{"formula": "ThNAt", "sg": "P4/nmm", "xc": "HSEsol", "calculated largest energy gap near the Fermi level [eV]": 3.504, "calculated HOMO-LUMO gap [eV]": 3.504}
{"formula": "ilmenite NiTiO3", "xc": "r2SCAN+rVV10", "remark": "not the ground state", "calculated largest energy gap near the Fermi level [eV]": 2.161, "calculated HOMO-LUMO gap [eV]": 2.161}
{"formula": "BaH5O3Cl", "sg": "P4/nmm, tetragonal", "xc": "rVV10", "calculated largest energy gap near the Fermi level [eV]": 4.662, "calculated HOMO-LUMO gap [eV]": 4.662}
{"formula": "Sr2SnO4", "sg": "Pbam", "observed": "Sr2SnO4 (Cmce): optical gap = 4.6 eV (roughly, at an unstated temperature, by optical absorption)", "xc": "B3PW91", "calculated largest energy gap near the Fermi level [eV]": 4.423, "calculated HOMO-LUMO gap [eV]": 4.423}
{"formula": "6H-ZnS", "sg": "P6_3mc, hexagonal", "observed": "band gap = 3.84 eV (6H)", "xc": "RS-DDH", "calculated largest energy gap near the Fermi level [eV]": 3.530, "calculated HOMO-LUMO gap [eV]": 3.530}
{"formula": "Cu2Ga2S3Te", "sg": "C2, monoclinic", "case": "As substitutional on S (site 1 of 2), 1 out of 12", "xc": "PBEsol", "remark": "doubtful", "calculated largest energy gap near the Fermi level [eV]": 0.300}
{"formula": "Ga7Te10", "sg": "R32, rhombohedral", "case": "Ge substitutional on Te (site 1 of 5), 1 out of 20", "xc": "r2SCAN", "calculated largest energy gap near the Fermi level [eV]": 0.809, "calculated HOMO-LUMO gap [eV]": 0.307}
{"formula": "AuAlClBr3", "case": "I substitutional on Br (site 2 of 3) in a sheet, 1 out of 18", "xc": "HSE06", "calculated largest energy gap near the Fermi level [eV]": 4.476, "calculated HOMO-LUMO gap [eV]": 4.476}